Simulation summary

DFT-r2SCAN gives GdMoGe (gadolinium molybdenum germanide) (P4/nmm, tetragonal) a largest atomic moment of 7.24 μB, a magnetisation of 1.45 T, a size of the spin polarisation at Fermi level of 45 % and a lead of parallel spins over the best other order of 11 meV per magnetic atom. DFT-PBE gives CeCu₂Si₂ (cerium copper silicide) (I4/mmm, tetragonal) a largest atomic moment of 0.36 μB, a magnetisation of 0.00 T, a size of the spin polarisation at Fermi level of 0.0 % and a lead of parallel spins over the best other order of -2 meV per magnetic atom. In the lab, CeCu2Si2 (I4/mmm) shows an ordered moment of 0.1 μB (for Ce, spin-density wave, stoichiometric, approximate, neutron scattering). r2SCAN+U gives CsK2MoF6 (F-43m) a largest atomic moment of 1.74 μB, a magnetisation of 0.18 T and a lead of parallel spins over the best other order of 0.0 meV per magnetic atom. DFT-r2SCAN gives CaTiSi2O6 (C2/c) a largest atomic moment of 1.19 μB, a magnetisation of 0.00 T and a lead of parallel spins over the best other order of -54 meV per magnetic atom. DFT-r2SCAN predicts that MnIr(CN)3 (Cmcm) has a largest atomic moment of 3.91 μB, a magnetisation of 0.00 T, a size of the spin polarisation at Fermi level of 0.0 % and a lead of parallel spins over the best other order of -51.1 meV per magnetic atom. r2SCAN+U predicts that NiPO4 (Cmcm) has a largest atomic moment of 1.76 μB, a magnetisation of 0.49 T, a size of the spin polarisation at Fermi level of 32 % and a lead of parallel spins over the best other order of 10 meV per magnetic atom. DFT-HSE06 predicts that Na₂RuTaO₆ (sodium ruthenium tantalum oxide) (P2₁/c, monoclinic) has a largest atomic moment of 1.56 μB, a magnetisation of 0.00 T and a lead of parallel spins over the best other order of -91 meV per magnetic atom. r2SCAN+rVV10 gives K₃Fe₅S₉ (potassium iron sulfide) (P3̄m1, trigonal) a largest atomic moment of 3.71 μB, a magnetisation of 0.00 T, a size of the spin polarisation at Fermi level of 0.0 % and a lead of parallel spins over the best other order of -314 meV per magnetic atom. r2SCAN+U predicts that Zn₃CoScO₆ (zinc cobalt scandium oxide) (R3m, rhombohedral) has a largest atomic moment of 1.78 μB, a magnetisation of 0.00 T and a lead of parallel spins over the best other order of -46 meV per magnetic atom. r2SCAN+U predicts that CsFeO₂ (cesium iron oxide) (I4̄2d, tetragonal) has a largest atomic moment of 3.67 μB, a magnetisation of 0.00 T and a lead of parallel spins over the best other order of -343.7 meV per magnetic atom. Experiment gives CsFeO2 (Pbca) an ordered moment of 3.9 μB (for Fe, neutron powder diffraction). r2SCAN+U predicts that Na2Ni2TiO5 (Cm) has a largest atomic moment of 1.66 μB, a magnetisation of 0.00 T and a lead of parallel spins over the best other order of -12 meV per magnetic atom. r2SCAN+U predicts that Y2VMoO7 (Imma) has a largest atomic moment of 1.11 μB, a magnetisation of 0.27 T, a size of the spin polarisation at Fermi level of 100 % and a lead of parallel spins over the best other order of 6 meV per magnetic atom. Measurements on Y2VMoO7 (Fd-3m) find a saturation moment per atom of 0.2055 μB (polycrystal, 2 K, SQUID magnetometry). DFT-r2SCAN gives L12 MnPd3 (Pm-3m) (remark: the magnetic order is undecided) a largest atomic moment of 4.18 μB, a magnetisation of 0.00 T, a size of the spin polarisation at Fermi level of 0.0 % and a lead of parallel spins over the best other order of -4 meV per magnetic atom. In the lab, MnPd3 (tetragonal, I4/mmm) shows an ordered moment of 4.1 μB (for Mn, 77 K). r2SCAN+U+rVV10 predicts that MoI₃ (molybdenum triiodide) (P6₃/mcm, hexagonal) has a largest atomic moment of 2.47 μB, a magnetisation of 0.00 T and a lead of parallel spins over the best other order of -91.7 meV per magnetic atom. DFT-r2SCAN gives UNi₂B₂ (uranium nickel boride) (Pmma, orthorhombic) a largest atomic moment of 1.57 μB, a magnetisation of 0.00 T, a size of the spin polarisation at Fermi level of 0.0 % and a lead of parallel spins over the best other order of -6.3 meV per magnetic atom. r2SCAN+U predicts that Ca₂CoFeO₆ (calcium cobalt iron oxide) (P2₁/c, monoclinic) has a largest atomic moment of 3.30 μB, a magnetisation of 0.76 T, a size of the spin polarisation at Fermi level of 100 % and a lead of parallel spins over the best other order of 21 meV per magnetic atom. DFT-r2SCAN predicts that BaCu₂CdF₈ (barium copper cadmium fluoride) (I422, tetragonal) has a largest atomic moment of 0.76 μB, a magnetisation of 0.00 T and a lead of parallel spins over the best other order of -2 meV per magnetic atom. r2SCAN+rVV10 predicts that GaVO₃ (gallium vanadium oxide) (R3̄, rhombohedral) has a largest atomic moment of 1.46 μB, a magnetisation of 0.00 T and a lead of parallel spins over the best other order of -18 meV per magnetic atom. DFT-r2SCAN predicts that RbGdS4 (P4/nbm) has a largest atomic moment of 6.99 μB, a magnetisation of 0.00 T and a lead of parallel spins over the best other order of -4 meV per magnetic atom. r2SCAN+U gives VOF₂ (vanadyl difluoride) (I4₁, tetragonal) a largest atomic moment of 0.79 μB, a magnetisation of 0.18 T and a lead of parallel spins over the best other order of 1 meV per magnetic atom. DFT-r2SCAN predicts that MnGeP₂ (manganese germanium diphosphide) (I4̄2d, tetragonal) has a largest atomic moment of 3.91 μB, a magnetisation of 0.00 T and a lead of parallel spins over the best other order of -198 meV per magnetic atom. r2SCAN+rVV10 predicts that Cs₃Mo₂Cl₉ (cesium molybdenum chloride) (R3m, rhombohedral) has a largest atomic moment of 1.68 μB and a magnetisation of 0.00 T. DFT-r2SCAN gives Ni₅O₆ (nickel oxide) (P4/mmm, tetragonal) a largest atomic moment of 1.72 μB, a magnetisation of 0.00 T, a size of the spin polarisation at Fermi level of 0.0 % and a lead of parallel spins over the best other order of -107 meV per magnetic atom. DFT-r2SCAN gives gadolinium orthoferrite (GdFeO₃) a largest atomic moment of 6.85 μB, a magnetisation of 0.00 T and a lead of parallel spins over the best other order of -150 meV per magnetic atom. In experiments on GdFeO3 (Pnma), the saturation magnetisation is 0.0094 T (weak ferromagnetism of canted antiferromagnet). r2SCAN+rVV10 gives the Gd-Mn-Bi compound Gd₂Mn₇Bi₉ (P3̄m1, trigonal) (remark: the magnetic order is undecided) a largest atomic moment of 7.09 μB, a magnetisation of 1.05 T, a size of the spin polarisation at Fermi level of 31 % and a lead of parallel spins over the best other order of 1 meV per magnetic atom. r2SCAN+U predicts that CsCrVCl₆ (cesium chromium vanadium chloride) (P3m1, trigonal) has a largest atomic moment of 2.67 μB, a magnetisation of 0.00 T and a lead of parallel spins over the best other order of -73 meV per magnetic atom. r2SCAN+U+rVV10 gives Be₂MnI₆ (beryllium manganese iodide) (Ibam, orthorhombic) a largest atomic moment of 4.44 μB, a magnetisation of 0.00 T and a lead of parallel spins over the best other order of -109 meV per magnetic atom. DFT-r2SCAN gives HgVS₂ (mercury vanadium sulfide) (P2/c, monoclinic) a largest atomic moment of 1.17 μB and a size of the spin polarisation at Fermi level of 82 %. DFT-r2SCAN predicts that the Gd-Pd-Hg compound GdPd₆Hg (Fm3̄m, cubic) has a largest atomic moment of 7.00 μB, a magnetisation of 0.00 T, a size of the spin polarisation at Fermi level of 0.0 % and a lead of parallel spins over the best other order of -1 meV per magnetic atom. DFT-r2SCAN predicts that the Sm-Bi compound Sm₅Bi₃ (P6₃/mcm, hexagonal) (remark: 4f moments left out) has a largest atomic moment of 0.11 μB, a magnetisation of 0.02 T, a size of the spin polarisation at Fermi level of 10 % and a lead of parallel spins over the best other order of 5 meV per magnetic atom. DFT-PBE gives the Hf-V-Rh-Al compound HfVRhAl (F4̄3m, cubic) a largest atomic moment of 2.28 μB, a magnetisation of 0.54 T and a lead of parallel spins over the best other order of 69 meV per magnetic atom. DFT-r2SCAN gives TiCoGe (titanium cobalt germanide) (Pnma, orthorhombic) a largest atomic moment of 0.91 μB, a magnetisation of 0.24 T, a size of the spin polarisation at Fermi level of 7 % and a lead of parallel spins over the best other order of 6 meV per magnetic atom.